According to r2SCAN+D3(BJ), monoclinic Pd₃Se₇TaTe [Pm] (under uniaxial strain of +2.4% in the [001] direction, other dimensions fixed) has a theoretical band gap of 0.00 eV.
According to DD-RSH-CAM, orthorhombic AuBiCs₂ [Cmcm] ((001) in-plane biaxial strain of +3%) has a theoretical band gap of 1.38 eV.
According to PBEsol, orthorhombic BMn₂ [Fddd] (+3.6% [001]/[100] shear strain) has a density of states N(E) averaged over approximately EF ± 0.4 eV of 0.970 states/eV per atom, an elastic strain energy of 6.008 meV/atom and a shear component of the stress tensor of 6.286 GPa.
According to PBEsol+D3(BJ), GaAl2P3 [P3m1] (+1.6% uniaxial strain along [0001]) has a volume of 20.3 Å³/atom.
At the PET-OMat-S (machine-learned potential) level, Fe6InGe [P4/mmm] shows a formation energy of 0.04 eV/atom.
According to OFR2, cubic MgMnNb₆ [Pm-3] (remark: doubtful) has a density of states N(E) averaged over approximately EF ± 0.2 eV of 0.744 states/eV per atom.
According to SevenNet-l3i5 (machine-learned potential), tetragonal Ag₅Si₂Y₂ [P4/mmm] has a second-order elastic constant C44 of 21.06 GPa, a ν (Hill average) of 0.373, an isotropic aggregate VP of 3.958 km s⁻¹, a polycrystalline shear wave velocity of 1.779 km s⁻¹ and a Debye temperature derived from elastic moduli of 221.1 K.
According to PBEsol, monoclinic AgAlSc₄Zn₂ [C2] has a volume of 18.6 Å³/atom.
At the PBEsol level, monoclinic Au₂S₄SiZn [Pc] shows a theoretical band gap of 1.66 eV.
According to PBEsol, V2Ti2O7 [C2/m] has a density of states N(E) averaged over approximately EF ± 0.4 eV of 0.477 states/eV per atom, a spin polarization ratio near the Fermi energy of 92.57 % and a largest single-site spin moment (m_max) of 1.766 μ_B.
According to r²SCAN, monoclinic Al₂Ge₂SeTe [P2/m] has a theoretical direct band gap of 1.290 eV.
At the HSE06 level, tetragonal CdMg₂Te₄Zn [I-42m] shows a ΔE vs. P-4m2 order of -2.758 meV/atom.
According to HSE06, tetragonal Cl₄I₂K₂Sn [I4/mmm] (with the lattice vectors of Rb₂SnCl₄I₂) has an optical reflectivity at a wavelength of 589 nm of 9.105 %, an index of refraction n for 589 nm light of 1.864, an extinction coefficient κ (λ = 589 nm) of 0.000, an index of refraction n for 193 nm light of 2.492 and an extinction coefficient κ (λ = 193 nm) of 0.736.
At the PBEsol level, NbCo6Ti5 [Cmmm] (remark: doubtful: the average over energy may be far from the value at the Fermi level itself, and can even change the other way) shows a density of states N(E) averaged over approximately EF ± 0.4 eV of 1.159 states/eV per atom.
According to PBEsol, orthorhombic Ca₂CdSe₄Zn [Fmm2] has a volume of 29.5 Å³/atom.
At the PBEsol level, monoclinic Ge₂Se₃Sn₄Te₃ [P2/m] ((001) in-plane biaxial strain of -0.5%) shows an elastic strain energy of 0.362 meV/atom and an average in-plane normal stress (+ tensile, − compressive) of -0.395 GPa.
At the r²SCAN level, hexagonal CrP₂ [P6₃/mmc] shows a volume of 14.4 Å³/atom.
According to r²SCAN, cubic KO₃Ta ((110) in-plane biaxial strain of -0.5%) has a volume of 12.7 Å³/atom. Measurements on unstrained KO3Ta (Pm-3m) find a volume of 12.69 Å³/atom (298 K, diffraction).
According to MACE-MPA-0 (machine-learned potential), orthorhombic CuZn₇ [Fmmm] has a minimum optical phonon frequency ω_min at the Γ point (imaginary modes negative) of 66.79 cm⁻¹.
According to HSE06, orthorhombic AlC₂Hf₇N₂ [Pmm2] has a density of states N(E) averaged over approximately EF ± 0.4 eV of 0.332 states/eV per atom.
At the BLYP level, tetragonal Br₄Cl₂Cs₂Ir [I4/mmm] (remark: doubtful: it includes the strain energy of another functional's geometry) shows a formation energy of -1.28 eV/atom.
According to HSE06, ε-Bi2O3 [Pccn] (-1% uniaxial strain along [100]) has a lowest photon energy hν with α ≥ 10 μm⁻¹ of 4.123 eV, an optical reflectivity at a wavelength of 589 nm of 15.97 %, an index of refraction n for 589 nm light of 2.331, an extinction coefficient κ (λ = 589 nm) of 0.000, an index of refraction n for 193 nm light of 2.461 and an extinction coefficient κ (λ = 193 nm) of 1.523. In experiments on unstrained Bi2O3 (monoclinic, P21/c), the refractive index is 2.45 (at 589 nm, only one index listed).
According to MVS, Al2Ti2O7 [C2/c] (+2.25% uniaxial strain along [001]) has a theoretical band gap of 4.39 eV.
At the r²SCAN level, tetragonal AgF₄Li₃Sr₄Te₄ [I-42m] (-1% uniaxial deformation along [110]) shows a volume of 22.2 Å³/atom.